{"formula": "phenakite (beryllium orthosilicate)", "xc": "revPBE+D3", "bulk modulus [GPa]": 181, "expt.": "bulk modulus 201 GPa (phenakite, single crystal, isothermal, single-crystal XRD compression)"}
{"formula": "indium orthoniobate", "sg": "P2/c, monoclinic", "xc": "RPBE", "elastic constant C33 [GPa]": 252, "elastic constant C44 [GPa]": 59.2, "elastic constant C66 [GPa]": 31.5}
{"formula": "Sn₃MgCs₂Se₈", "sg": "P2₁2₁2₁, orthorhombic", "xc": "optB86b-vdW", "volume [Å³ per atom]": 33, "expt.": "volume 33.29 Å³/atom (293 K, diffraction)"}
{"formula": "hetaerolite (zinc manganese oxide)", "xc": "revTPSS", "spin moment of Mn [μB]": 3.13}
{"formula": "Mg₂Ca", "sg": "P6₃/mmc, hexagonal", "xc": "DFT-HSE06", "volume [Å³ per atom]": 29, "expt.": "volume 28.62 Å³/atom (diffraction)"}
{"formula": "γ-germanium(IV) nitride", "xc": "r²SCAN0", "formation energy [eV per atom]": -0.1, "expt.": "Ge3N4 (phase not stated): formation enthalpy -15.7 kcal/mol (298 K)"}
{"formula": "Sn2Ta2O7", "sg": "Fd-3m", "xc": "HSE06+D3", "volume [Å³ per atom]": 13, "expt.": "volume 13.04 Å³/atom (diffraction)"}
{"formula": "delta-dinickel silicide", "xc": "r²SCANh", "formation energy [eV per atom]": -0.6, "expt.": "formation enthalpy -33.5 kcal/mol (298 K)"}